[r2SCAN+D3(BJ)] orthorhombic Mg2ZrO4 in Pbam: static dielectric constant κ = 17.0
[r²SCAN] monoclinic CsKLi2ZrTe4 in P2, on the lattice of CsKLi2ZrSe4: static dielectric constant κ = 7.9
[r²SCAN] tetragonal LiAgGa2Se4 in I-42m, on the lattice of LiAgGa2S4: static dielectric constant κ = 9.0
[PBEsol] monoclinic SrLi2GeS2Se2 in C2, -2% biaxial strain in the (001) plane: static dielectric constant κ = 10.4
[r²SCAN] Ba2AlGa3O8 in P1: static dielectric constant κ = 12.1
[r²SCAN] LuFCl2 in C2/c, at 12 GPa: static dielectric constant κ = 8.6
[PBEsol] tetragonal KAlS2 in I-42d: static dielectric constant κ = 8.7
[r²SCAN] trigonal B6Sb5P in P31m (remark: doubtful): static dielectric constant κ = 11.1
[r²SCAN] orthorhombic FrAuS in Cmcm: static dielectric constant κ = 8.2
[r²SCAN] ZnSnSSe in Cm: static dielectric constant κ = 10.0
[PBEsol] rhombohedral CsIrSe2 in R3m (remark: doubtful): static dielectric constant κ = 12.8
[LDA] monoclinic Rb2KTlCl4 in P2/m: static dielectric constant κ = 7.2
[r²SCAN] Na3InI6 in R-3: static dielectric constant κ = 8.4
[r²SCAN] monoclinic ScVO4 in P2/c, -1.6% uniaxial strain along [010] (remark: doubtful: two programs disagree under PBEsol): static dielectric constant κ = 33.1
[r²SCAN] tetragonal Zr2SiGeO8 in I-4m2, -1% biaxial strain in the (110) plane: static dielectric constant κ = 13.4
[PBEsol] LiNbO3-type MgTiO3: static dielectric constant κ = 23.4 [measured: MgTiO3 (R-3): static permittivity 17 (ceramic, at 1 MHz)]
[r²SCAN] BaPdF6 in Fm-3m: static dielectric constant κ = 4.5
[r2SCAN+D4] monoclinic Sr2BiSbO6 in C2/m: static dielectric constant κ = 27.0
[PBEsol] tetragonal AcAgOSe in P4/nmm, +1.5% biaxial strain in the (110) plane, other dimensions held (remark: doubtful): static dielectric constant κ = 22.2
[r²SCAN] monoclinic RbLiZnS2 in C2/c, +1.5% biaxial strain in the (100) plane: static dielectric constant κ = 9.2
[LDA] BeLiVO4 in I-4: static dielectric constant κ = 7.3
[PBEsol] orthorhombic Sc2O3 in Pbcn: static dielectric constant κ = 25.4 [measured: Sc2O3 (Ia-3): static permittivity 14]
[PBEsol] Zn3Se2Te in Imm2, +3% biaxial strain in the (001) plane, other dimensions held (remark: doubtful): static dielectric constant κ = 12.0
[r²SCAN] tetragonal K5AgO2Te in P4/mmm: static dielectric constant κ = 6.7
[PBEsol] Rb2La2SSe3 in P3m1, on the lattice of Cs2La2SSe3: static dielectric constant κ = 13.9
[r²SCAN] orthorhombic ordered Mg0.4Cd0.6S in Imm2: static dielectric constant κ = 7.8
[PBEsol] Si3GeO8 in Cc: static dielectric constant κ = 5.9
[r²SCAN] M'-type YTaO4, -2% biaxial strain in the (100) plane: static dielectric constant κ = 15.3
[PBEsol] monoclinic LaYMo2N6 in Pm (remark: doubtful): static dielectric constant κ = 25.6
[PBEsol] triclinic Cs2Au2HfSe3S in P1, on the lattice of Cs2Ag2HfSe3S (remark: doubtful): static dielectric constant κ = 10.6
[r²SCAN] tetragonal ZnAl2Se4 in P-42m, +1.5% uniaxial strain along [110], other dimensions held: static dielectric constant κ = 8.6
[PBEsol] rhombohedral LiYSSe in R3m: static dielectric constant κ = 17.8